{"formula": "α-Si₃N₄", "sg": "P31c, trigonal", "xc": "PBEsol", "ρ [g/cm^3]": 3.160, "nearest-neighbor distance averaged over all atoms [Å]": 1.732, "cell parameter a [Å]": 7.774, "unit cell dimension c [Å]": 5.635, "⟨d_NN⟩ (Si site, 4-fold coordination) [Å]": 1.740, "expt.": "density = 3.2 g/cm³ (α, ceramic, hot pressed), a = 7.748, c = 5.618 Å (α, 298 K)"}
{"formula": "YLuRu₆C₄ (yttrium lutetium ruthenium carbide)", "sg": "P6/mmm, hexagonal", "case": "biaxially strained by +0.75% in the (0001) plane", "xc": "SevenNet-l3i5 (machine-learned potential)", "energy difference ΔE with respect to the unstrained lattice [meV/atom]": 1.903, "mean in-plane stress (negative in compression) [GPa]": 3.227}
{"formula": "Mg₃SSeTe", "sg": "P3m1, trigonal", "xc": "PBEsol", "E_f [eV/atom]": -1.11}
{"formula": "HgZnSTe", "sg": "Pmm2, orthorhombic", "xc": "PBE", "average volume per atom [Å³ per atom]": 28.0}
{"formula": "ordered KCl₀.₈I₀.₂", "sg": "P4/mmm, tetragonal", "xc": "PBE", "remark": "without LO-TO splitting", "ω_max(Γ) [cm⁻¹]": 185}
{"formula": "TiMoN₂ (titanium molybdenum nitride)", "sg": "P-6, hexagonal", "case": "-1% uniaxial deformation along [1-100]", "xc": "PET-OMat-S (machine-learned potential)", "energy difference ΔE with respect to the unstrained lattice [meV/atom]": 0.994, "uniaxial stress (tension positive) [GPa]": -3.163}
{"formula": "NbWSe₄ (niobium tungsten selenide)", "case": "nanosheet, fixed NbWS₄ cell", "xc": "r2SCAN", "density of states within about 0.2 eV of the Fermi energy [states/eV per atom]": 0.587}
{"formula": "VSnHfSe₆ (vanadium tin hafnium selenide)", "sg": "P3m1, trigonal", "xc": "LDA", "remark": "doubtful: it includes the strain energy of another functional's geometry", "E_f [eV/atom]": -0.71}
{"formula": "cubic perovskite KMgF₃", "case": "+1.5% uniaxial deformation along [110]", "xc": "PBE+D4", "average volume per atom [Å³ per atom]": 13.5, "expt.": "unstrained KMgF3 (Pm-3m): volume = 12.67 Å³/atom (diffraction)"}
{"formula": "GaAl2N3", "sg": "C222", "xc": "HSE06@PBE", "theoretical electronic band gap [eV]": 4.61, "expt.": "GaAl2N3 (alloy, P63mc): band gap = 4.87 eV (film, optical transmittance and reflectance)"}
{"formula": "ordered Ge₀.₂₅Si₀.₇₅O₂", "sg": "C2, monoclinic", "case": "biaxially strained by +1.5% in the (001) plane", "xc": "PET-MAD-S 1.6 (machine-learned potential)", "average volume per atom [Å³ per atom]": 14.8}
{"formula": "Sr-Hg compound Sr₃Hg", "sg": "Fm-3m, cubic", "xc": "PW91", "lowest ω_opt(Γ) (< 0 if imaginary) [cm⁻¹]": 38.58}
{"formula": "CoPt₂PdSi₄ (cobalt platinum palladium silicide)", "sg": "Pm, monoclinic", "case": "biaxially strained by +1% in the (100) plane", "xc": "PBE", "average volume per atom [Å³ per atom]": 14.5}
{"formula": "Mg₆O₅S", "sg": "P2/m, monoclinic", "case": "[010] axis strained by -2.25%, remaining dimensions unchanged", "xc": "MACE-MPA-0 (machine-learned potential)", "energy difference ΔE with respect to the unstrained lattice [meV/atom]": 4.383, "uniaxial stress (tension positive) [GPa]": -5.898}
{"formula": "Ga₃B₃N₅Sb", "sg": "P3m1, trigonal", "xc": "rev-vdW-DF2", "average volume per atom [Å³ per atom]": 12.6}
{"formula": "BiIn2GaSe6", "sg": "R3", "xc": "PBE+D3(BJ)", "hole eff. mass (directional harmonic avg.) [m0]": 0.565}
{"formula": "TiSe2", "sg": "P42/nmc", "xc": "PBEsol", "remark": "doubtful", "density of states within about 0.2 eV of the Fermi energy [states/eV per atom]": 0.273}
{"formula": "Mn-Co compound MnCo₃", "sg": "R-3m, rhombohedral", "xc": "PET-OMat-S (machine-learned potential)", "E_f [eV/atom]": 0.07}
{"formula": "In-Co-Sn compound In₂CoSn", "sg": "P3m1, trigonal", "xc": "PBE", "average volume per atom [Å³ per atom]": 22.3}
{"formula": "ZrWN2", "sg": "P-6", "case": "-2% biaxial strain in the (0001) plane", "xc": "PBE", "density of states within about 0.4 eV of the Fermi energy [states/eV per atom]": 0.162, "energy difference ΔE with respect to the unstrained lattice [meV/atom]": 18.09, "mean in-plane stress (negative in compression) [GPa]": -12.18}
{"formula": "AlB₃N₂As₂", "sg": "P3m1, trigonal", "xc": "LDA", "density of states within about 0.2 eV of the Fermi energy [states/eV per atom]": 0.180}
{"formula": "MnNi", "sg": "R-3m", "case": "on the lattice of MoNi", "xc": "PBE", "remark": "doubtful: the average over energy may be far from the value at the Fermi level itself, and can even change the other way", "density of states within about 0.2 eV of the Fermi energy [states/eV per atom]": 1.091}
{"formula": "ordered AlP₀.₂₅As₀.₇₅", "sg": "Amm2, orthorhombic", "xc": "GFN1-xTB (tight binding)", "Hill-averaged shear modulus G_H [GPa]": 30.40, "E_Hill [GPa]": 79.46, "Poisson's ratio from the Hill-averaged bulk and shear moduli": 0.307, "empirically estimated Vickers hardness [GPa]": 4.590, "longitudinal wave velocity of the polycrystalline aggregate [km/s]": 5.580, "polycrystalline transverse sound velocity [km/s]": 2.945}
{"formula": "Ge₂Ga₂Te₅", "sg": "P-3m1, trigonal", "case": "biaxially strained by +2.4% in the (0001) plane", "xc": "rVV10", "theoretical electronic band gap [eV]": 0.00}
{"formula": "Mg₂ZrTiO₆ (magnesium zirconium titanium oxide)", "sg": "P4/mmm, tetragonal", "xc": "MACE-MPA-0 (machine-learned potential)", "C44 [GPa]": 43.40}
{"formula": "HfGe₂NbO₈", "sg": "C222, orthorhombic", "xc": "PBE", "density of states within about 0.4 eV of the Fermi energy [states/eV per atom]": 0.240}
{"formula": "zinc blende GaSb", "case": "biaxially strained by +2.4% in the (110) plane", "xc": "r2SCAN", "average volume per atom [Å³ per atom]": 29.9}
{"formula": "Eu-Ag-In compound EuAg₄In₈", "sg": "Fmmm, orthorhombic", "xc": "PBE+U", "average volume per atom [Å³ per atom]": 23.8}
{"formula": "Sr2TiSnO6", "sg": "I4/m", "case": "+1% biaxial strain in the (001) plane", "xc": "PBEsol", "theoretical lowest direct band-gap energy E_dir [eV]": 2.978}
{"formula": "ordered W₀.₅Mo₀.₅S₂", "sg": "P-6m2, hexagonal", "case": "+3% biaxial strain in (0001), no Poisson relaxation", "xc": "PBEsol", "theoretical lowest direct band-gap energy E_dir [eV]": 1.239, "expt.": "unstrained W0.5Mo0.5S2 (alloy, P63/mmc): smallest direct gap = 1.86 eV (300 K, A exciton transition energy, exciton binding not added)"}
{"formula": "SnGe₂SiO₈", "sg": "C2, monoclinic", "xc": "PET-OMat-S (machine-learned potential)", "bulk modulus B_0 [GPa]": 15}
{"formula": "Ba₃SnO₄ (barium tin oxide)", "case": "nanosheet", "xc": "LAK", "remark": "doubtful", "conduction band minimum below the vacuum level [eV]": 3.28}